1. Sn2Ca4S3O5 [Pm, monoclinic]: hybrid DFT (HSE06) lattice constant a 6.657 Å, lattice constant b 3.467 Å, lattice constant c 10.91 Å, density 3.901 g/cm³, mean distance to the nearest neighbour 2.261 Å, β of the conventional cell 104.1 °
2. Pt9FeMo2 [P4/mmm, tetragonal]: DFT (r2SCAN) transverse speed of sound in a polycrystal 2.225 km/s, elastic Debye temperature 300.8 K
3. B4N2PAs [Cm, monoclinic]: MACE-MPA-0 (machine-learned potential) volume 9.5 Å³ per atom
4. Zn4Ag5W [P4/mmm, tetragonal]: hybrid DFT (HSE06) calculated band gap 0.00 eV
5. TcOF4 [C2/c, monoclinic]: r2SCAN+rVV10 volume 13.3 Å³ per atom; vs measured: TcOF4 (P63/m): volume 15.43 Å³/atom (diffraction)
6. AlCo4Ti5 [P4/mmm, tetragonal]: DFT (PBEsol) density of states within about 0.2 eV of the Fermi level 0.974 states/eV per atom, spin polarisation near the Fermi level 12.85 %, largest spin moment on one atom 0.634 μB
7. Li2Ga2Se3S [Fmm2]: PET-MAD-S 1.6 (machine-learned potential) formation energy -0.94 eV per atom
8. grumiplucite (Bi2HgS4): MACE-MPA-0 (machine-learned potential) volume 27.1 Å³ per atom; vs measured: volume 25.32 Å³/atom (diffraction)
9. monoclinic nickel tungsten oxide, spins 90° spiral: PBEsol+U magnetic moment 0.00 μB per atom
10. wurtzite MnTe [P63mc]: SevenNet-0 (machine-learned potential) (remark: not the ground state) volume 32.4 Å³ per atom; vs measured: MnTe (P63/mmc): volume 26.62 Å³/atom (diffraction)
11. TaTi2O6 [P-31m], P-31m order with 67% unlike pairs: hybrid DFT (HSE06) magnetic moment 0.11 μB per atom
12. Ni2Cu2RhNb [Imm2, orthorhombic]: DFT (PBEsol) calculated band gap 0.00 eV
13. KNbO3 [Pm-3m], at 16 GPa: DFT (r2SCAN) calculated smallest direct gap 2.765 eV
14. Pt7Mo6 [R-3m, rhombohedral]: hybrid DFT (HSE06) density of states within about 0.4 eV of the Fermi level 0.602 states/eV per atom
15. Hg4STe3 [P-43m]: DFT (PBEsol) (remark: without LO-TO splitting) highest zone-center phonon 218 cm⁻¹
16. Hf2CN4 [P-3m1, trigonal], +3% biaxial strain in the (0001) plane: SCAN+rVV10 (remark: doubtful) hole mass (harmonic mean over directions) 1.028 m_e
17. MnZr2Mg2 [I4/mmm, tetragonal], -1% uniaxial strain along [110]: PBEsol+DMFT largest lasting moment of a d shell in the paramagnet 0.260 μB, largest instantaneous moment of a d shell 1.863 μB, mass enhancement of the quasiparticles 1.109
18. diantimony trisulfide (Sb2S3) [R-3c, rhombohedral], at 1 GPa: hybrid DFT (HSE06) change in volume -7.333 %
19. vacancy-ordered double perovskite dicesium tin hexaiodide: hybrid DFT (HSE06) calculated smallest direct gap 0.962 eV
20. Re2Ta2STe7 [P3m1, trigonal]: rVV10 density of states within about 0.4 eV of the Fermi level 0.760 states/eV per atom, spin polarisation near the Fermi level 5.13 %, largest spin moment on one atom 0.327 μB
21. FeMn3B3C [Pm, monoclinic]: TASK magnetic moment 1.20 μB per atom
22. NbYPb2O6 [C2/m, monoclinic]: MACE-MPA-0 (machine-learned potential) (remark: without LO-TO splitting) highest zone-center phonon 723 cm⁻¹
23. Ga2Mg2O2Se3 [P-3m1, trigonal]: PBEsol+D3(BJ) formation energy -1.33 eV per atom
24. Al5N3PAs [Imm2, orthorhombic]: DFT (PBEsol) volume 14.1 Å³ per atom
25. NbMnPtAl [F-43m]: DFT (LDA) formation energy -0.37 eV per atom
26. Co2RuTa [P4/mmm, tetragonal], +1.2% uniaxial strain along [100]: BEEF-vdW calculated band gap 0.00 eV
27. W2Se3Te [R3m, rhombohedral]: r2SCAN+rVV10 formation energy -0.45 eV per atom
28. scheelite-type LuVO4 [I41/a], +1.6% uniaxial strain along [100]: DFT (r2SCAN) lattice constant c 10.96 Å, density 7.011 g/cm³, mean distance to the nearest neighbour 1.827 Å, shortest distance from O to its first shell of neighbours 1.726 Å, longest distance from O to its first shell of neighbours 1.736 Å, mean transverse strain -0.548 %; vs measured: unstrained LuVO4 (zircon type, I41/amd): density 6.23 g/cm³
29. C6H16Al2Cl4N2 [P-1]: DSH calculated smallest direct gap 9.581 eV
30. VMoSeTe3 [P3m1, trigonal]: optB86b-vdW magnetic moment 0.14 μB per atom
31. Re2Ba6N6O [R-3, rhombohedral]: hybrid DFT (HSE06) magnetic moment 0.00 μB per atom
32. Ti2BiKO6 [R3, rhombohedral]: hybrid DFT (HSE06) calculated band gap 4.14 eV; vs measured: K0.5Bi0.5TiO3 (alloy, P4mm): optical gap 3.01 eV (ceramic, direct, UV-visible)